Simulation summary

LDA gives the (001) face of C11b niobium disilicide (d$_{slab}$ = 12.2 Å) a mean distance to the nearest neighbour of 2.552 Å, a distance between the film's outermost nuclei of 10.30 Å and a shortest distance between two atoms of 2.496 Å.

SCAN predicts that NaLiTaNbO$_{6}$ in R3 has an electron effective mass of 1.31 m_e.

rVV10 predicts that the (100) face of ThCo$_{2}$Si$_{2}$ in I4/mmm (d$_{slab}$ = 4.0 Å) has a magnetic moment of 0.00 μB/atom.

PBEsol gives rock-salt potassium bromide a static dielectric constant of 5.3. When it is measured, the static permittivity is 4.88 (300 K).

HSE03 gives the (100) face of polar orthorhombic hafnium oxide in Pca2$_{1}$ (d$_{slab}$ = 7.9 Å) an ionization potential of 8.02 eV.

PBE predicts that the (100) face of VCoCu in I4mm (d$_{slab}$ = 4.5 Å) has a work function of 4.05 eV.

PBE predicts that neutral interstitial nitrogen (N$_{i}$) in cubic boron nitride (simulation box of 32 atoms) has a largest shift of a host atom of 0.620 Å.

PET-OMat-S (machine-learned potential) gives the (110) face of Fe$_{2}$CoNi in Pmmm (d$_{slab}$ = 6.2 Å) a surface energy of 2.13 J/m2.

r²SCAN+SOC gives the (10-10) surface of Zr2NbC2N in P-3m1 (11.2 Å film) a density of states within about 0.2 eV of the Fermi level of 0.347 states/eV per atom.

HSE06 predicts that a neutral O vacancy (site 6 of 6) in MgZn5O6 in Cm (36-atom cell) has a theoretical widest gap near the Fermi level of 2.859 eV and a theoretical gap between filled and empty levels of 2.859 eV.

r²SCAN predicts that neutral antimony on the phosphorus site (SbP) in InGaPSb in P3m1 (biaxially strained by -2.4% in the (0001) plane (ordered-cell indices), supercell of 36 atoms, chemical potentials of the pure elements) (remark: doubtful: it includes the strain energy of another functional's geometry) has a formation energy of 0.52 eV.

PBE gives potassium pentafluoroaluminate in P4/mmm a bulk modulus of 33 GPa.

PBE predicts that the (001) face of HfMoSi in Pnma (d$_{slab}$ = 8.2 Å) has a density of states within about 0.2 eV of the Fermi level of 0.639 states/eV per atom.

PBEsol predicts that a substitutional phosphorus impurity at the selenium site (PSe) (site 2 of 2) in PtPdSe$_{4}$ in P2$_{1}$/c (on 1 of 16 sublattice sites) (remark: doubtful: it includes the strain energy of another functional's geometry) has a substitution energy of -0.80 eV.

LDA predicts that the (100) face of InGaP$_{2}$ in Pmn2$_{1}$ (d$_{slab}$ = 6.0 Å) has an electron affinity of 4.66 eV.

PBEsol gives the (010) face of InSc$_{2}$N$_{3}$ in Immm (d$_{slab}$ = 4.5 Å) a surface energy of 1.08 J/m2.

r²SCAN gives La$_{3}$Ac in Pm$\bar{3}$m a volume of 39.1 Å³/atom.

PBEsol predicts that neutral cadmium on the zinc site (CdZn) in Cd$_{2}$HgZnS$_{4}$ in P3m1 (simulation box of 32 atoms) has a mean outward shift of the defect site's first shell of neighbours of 0.137 Å and a largest shift of a host atom of 0.153 Å.

PET-OMat-S (machine-learned potential) gives PtNiSi in I$\bar{4}$m2 a bulk modulus of 183 GPa.

LDA predicts that defect chalcopyrite cadmium gallium telluride has a formation energy of -0.34 eV/atom.

HSEsol predicts that a substitutional boron impurity at the carbon site (BC) (4-fold site) in SnSi$_{2}$C$_{3}$ in Imm2 (on 1 of 15 sublattice sites) has a theoretical gap between filled and empty levels of 0.494 eV, a net spin moment of the cell of 0.998 μB and a largest spin moment on one atom of 0.190 μB.

PW91 predicts that the (110) surface of chalcopyrite AgGaS2 in I-42d (8.2 Å film) (remark: doubtful: it includes the strain energy of another functional's geometry) has a surface energy of 0.35 J/m2.

PBEsol gives HgZnS$_{2}$ in P6$_{3}$mc a theoretical widest gap near the Fermi level of 0.365 eV and a theoretical gap between filled and empty levels of 0.365 eV.

r²SCAN gives the (110) face of PbSn$_{4}$Se$_{5}$ in I4/mmm (d$_{slab}$ = 12.0 Å) an ionization potential of 4.23 eV.

r²SCAN gives a substitutional arsenic impurity at the sulfur site (AsS) (site 7 of 8) in SnZrS$_{4}$ in P3m1 (12.5% As doping) a theoretical gap between filled and empty levels of 0.000 eV.

PBEsol gives Ag$_{6}$ZnSn in Pmm2 a lattice constant a of 4.674 Å, a lattice constant b of 5.827 Å and a lattice constant c of 5.012 Å.

PBEsol+D3(BJ) predicts that a neutral Se vacancy (site 5 of 6) in MgCd4ZnSe6 in Cm (36-atom cell) has a theoretical widest gap near the Fermi level of 1.473 eV and a theoretical gap between filled and empty levels of 1.473 eV.

r²SCAN gives a freestanding sheet of Ga₄TeSeS₂ (remark: doubtful) an electron affinity of 3.63 eV.

PBEsol gives neutral lithium in an interstitial position (Li$_{i}$) in NaAgSe in P4/nmm (pure-element reservoirs, 24-atom supercell) (remark: doubtful: it includes the strain energy of another functional's geometry) a formation energy of 0.45 eV.

r²SCAN predicts that TiSeTe in P$\bar{6}$m2 has a density of states within about 0.4 eV of the Fermi level of 0.548 states/eV per atom.

r²SCAN predicts that a substitutional arsenic impurity at the silicon site (AsSi) (next to 3 Ge, 2 Si and 5 W) in W$_{3}$GeSi$_{5}$ in Fmm2 (on 1 of 15 sublattice sites) has a density of states within about 0.4 eV of the Fermi level of 0.150 states/eV per atom.

r²SCAN gives a substitutional chlorine impurity at the oxygen site (ClO) in rock-salt barium oxide in Fm$\bar{3}$m (on 1 of 16 sublattice sites) (remark: doubtful: the moment doesn't fit the electron count, so bands are partly filled on this k-mesh) a theoretical widest gap near the Fermi level of 2.293 eV and a theoretical gap between filled and empty levels of 0.000 eV. When undoped BaO (Fm-3m) is measured, the band gap is 3.95 eV.